First-principles data

We ran DFT-HSE06 on AgTeS (space group P1) and found that its computed least direct gap is 1.01 eV, its computed band gap with spin-orbit coupling is 0.78 eV and its computed least direct gap with spin-orbit coupling is 1.03 eV.
When monoclinic CaNiRuO6 (space group #5) is calculated with DFT-HSE06, the computed least direct gap is 1.29 eV.
We ran DFT-HSE06 on monoclinic Ac2TiVO6 (space group #14) and found that its computed least direct gap is 1.57 eV and its computed band gap with spin-orbit coupling is 1.57 eV.
We ran DFT-r2SCAN on orthorhombic FrLiLa2O4 (space group #63) and found that its computed least direct gap is 3.65 eV, its computed band gap with spin-orbit coupling is 3.57 eV and its computed least direct gap with spin-orbit coupling is 3.57 eV.
We ran DFT-HSE06 on tetragonal Li4EuN2 (space group #141) and found that its computed least direct gap is 0.69 eV.
We ran DFT-HSE06 on rhombohedral BaTa2O3(PO4)2 (space group #166) and found that its computed least direct gap is 4.35 eV, its computed band gap with spin-orbit coupling is 4.27 eV and its computed least direct gap with spin-orbit coupling is 4.27 eV.
We ran DFT-HSE06 on rhombohedral InSnSbS (space group #160) and found that its computed least direct gap is 0.96 eV, its computed band gap with spin-orbit coupling is 0.28 eV and its computed least direct gap with spin-orbit coupling is 0.73 eV.
We ran DFT-HSE06 on Cs2RbInBi2 (space group Ibam) and found that its computed least direct gap is 0.81 eV, its computed band gap with spin-orbit coupling is 0.26 eV and its computed least direct gap with spin-orbit coupling is 0.33 eV.
When Li3GdAs2 (space group P-3m1) is calculated with DFT-HSE06, the computed least direct gap is 1.56 eV.
When trigonal cesium nonachlorodibismuthate (space group #164) is calculated with DFT-HSE06, the computed least direct gap is 3.84 eV, the computed band gap with spin-orbit coupling is 2.73 eV and the computed least direct gap with spin-orbit coupling is 2.87 eV. Experimentally, Cs3Bi2Cl9 (Pnma) has a smallest direct gap of 4.42 eV (295 K, continuum onset) and an optical gap of 3.28 eV (spectroscopic ellipsometry).
We ran DFT-HSE06 on triclinic C10H10O4S2 (space group #2) and found that its computed least direct gap is 4.00 eV and its computed band gap with spin-orbit coupling is 3.83 eV.
We ran DFT-HSE06 on tetragonal TlAgMgF6 (space group #102) and found that its computed least direct gap is 2.41 eV, its computed band gap with spin-orbit coupling is 2.14 eV and its computed least direct gap with spin-orbit coupling is 2.35 eV.
When monoclinic C16H12ClNO2S (space group #9) is calculated with r2SCAN+rVV10, the computed least direct gap is 1.54 eV.
We ran DFT-HSE06 on monoclinic Cs4UBr7 (space group #12) and found that its computed least direct gap is 2.81 eV.
When monoclinic Sr2OSe (space group #14) is calculated with DFT-HSE06, the computed least direct gap is 4.18 eV and the computed band gap with spin-orbit coupling is 4.10 eV.
When orthorhombic BaSr2PbO5 (space group #71) is calculated with DFT-HSE06, the computed least direct gap is 3.20 eV, the computed band gap with spin-orbit coupling is 3.07 eV and the computed least direct gap with spin-orbit coupling is 3.22 eV.
We ran DFT-HSE06 on monoclinic Sc2Si9B36C (space group #8) and found that its computed least direct gap is 1.64 eV and its computed band gap with spin-orbit coupling is 1.40 eV.
When hexagonal lithium antimonide is calculated with GW (G₀W₀@r2SCAN), the computed least direct gap is 2.88 eV, the quasiparticle weight at valence top is 0.77, the quasiparticle weight at conduction bottom is 0.79, the computed band gap with spin-orbit coupling is 1.29 eV and the computed least direct gap with spin-orbit coupling is 2.68 eV. In the lab, it shows a band gap of 1.0 eV (hexagonal, n-type). In the lab, Li3Sb (Fm-3m) shows a smallest direct gap of 3.1 eV (film, optical).
We ran DFT-HSE06 on monoclinic NaLa2WO6 (space group #14) and found that its computed least direct gap is 1.78 eV.
When tetragonal LaGaO2S (space group #99) is calculated with DFT-HSE06, the computed least direct gap is 2.54 eV and the computed band gap with spin-orbit coupling is 2.48 eV.
When monoclinic KBiCuBr6 (space group #5) is calculated with DFT-HSE06, the computed least direct gap is 1.98 eV.
We ran DFT-HSE06 on LiV4S8 (space group C2/m) and found that its computed least direct gap is 0.47 eV.
We ran DFT-HSE06 on KTlV2Br8 (space group R-3) and found that its computed least direct gap is 3.30 eV and its computed band gap with spin-orbit coupling is 3.29 eV.
When tetragonal yttrium pyrogermanate (space group #96) is calculated with DFT-HSE06, the computed least direct gap is 5.83 eV and the computed band gap with spin-orbit coupling is 5.82 eV.